## TaOBr2I (space group C2/m)
rev-vdW-DF2 results
direction-averaged hole mass mh (harmonic mean): 2.105 m₀

## HfZrVTe6 (space group R3)
LDA results
remark: doubtful: it includes the strain energy of another functional's geometry
formation energy from the elements: -0.6 eV per atom

## Pb2CdS2Se (space group Imm2)
GLLB-SC results
me*: 0.20 m₀

## copper sulfate (space group I4̄)
PBEsol results
volume: 13 A^3/atom
expt.: CuSO4 (Pnma): volume = 11.27 Å³/atom (100 K, diffraction)

## SnTlCsF₆ (space group P312)
HSE06 results
volume: 24 A^3/atom

## carbon dioxide (space group Pbcn)
r2SCAN+rVV10 results
remark: doubtful
direction-averaged hole mass mh (harmonic mean): 3.565 m₀

## NbLu₂LiO₆ (space group P2₁/c)
PBEsol results
ε(0): 38

## nitrogen (space group P1̄), uniaxial strain ε = +1.5% along [010]
rev-vdW-DF2 results
theoretical direct gap Eg,dir: 6.895 eV
expt.: N2 (Pa-3): optical gap = 8.5 eV (film, 6 K, VUV absorption)

## HgCdMg₄Se₆ (space group P1)
GW (G₀W₀@r2SCAN) results
theoretical energy gap: 2.9 eV

## InTi₄As₃ (space group P6₃/mmc)
SCAN results
remark: doubtful: it includes the strain energy of another functional's geometry
formation energy from the elements: -0.8 eV per atom

## GaTi₄C₂Se (space group P6̄m2)
HSE06 results
lowest optical-branch frequency at the BZ center (negative for an imaginary mode): 101.5 cm-1

## wurtzite AlP (space group P63mc), -0.75% biaxial strain in the (0001) plane
LDA results
ε(0): 11
expt.: unstrained AlP (F-43m): static permittivity = 9.8 (300 K)